Calculated properties

formula	space group	system	method	remark	calculated band-gap energy [eV]	measured
KHCl2	I4/mcm, No. 140	-	HSE06	-	6.89	-
magnesium cadmium zinc telluride MgCd3ZnTe5	R3m, No. 160	-	HSE06	-	1.77	-
zinc hafnium oxide Zn2HfO4	Cmmm, No. 65	-	PBE0	-	4.64	-
Ga2NP	Pmn21	-	HSE06	-	0.35	-
GaPbIO6	P312, No. 149	+1% (0001) biaxial strain, out-of-plane dimension fixed	evGW0@r2SCAN	-	4.21	-
MoGeO2	R-3m, No. 166	-	HSE06	-	0.00	-
B20 RuGe	P213	+1.5% biaxial strain in the (111) plane	GGA-PBEsol	doubtful: the gap is so narrow that the bands may be crossed or inverted	0.10	unstrained RuGe (B20 cubic, P213): band gap 0.15 eV (ceramic, electrical resistivity)
post-perovskite magnesium metagermanate	-	+1% (100) biaxial strain	HSE06	-	4.59	unstrained MgGeO3 (Pbca): optical gap 5.68 eV (polycrystal, 295 K, diffuse reflectance)
Ca3SeC3	P-6m2, No. 187	-1% (0001) biaxial strain	HSE06	-	1.93	-
zirconium nickel germanide ZrNi2Ge	P6_3/mmc, No. 194	-	r²SCAN	-	0.00	-
Al2Ga2P3As	Fmm2	-	LDA	-	1.24	-
magnesium cadmium carbide Mg5Cd3C4	P-43m, No. 215	-	HISS	-	1.21	-
intermetallic NiAuSn2	P-3m1, No. 164	-	AM05	-	0.00	-
BiCuSeO	P4/nmm, No. 129	+0.75% (001) biaxial strain	HSE06	-	1.16	unstrained BiCuSeO (ZrSiCuAs type, P4/nmm): band gap 0.8 eV (indirect)
Hf2ZrSeS5	Cm, No. 8	-	r²SCAN	-	1.15	-
Sc2SiAl	Pmma, No. 51	at the lattice parameters of Sc2GaAl	HSE06	-	0.00	-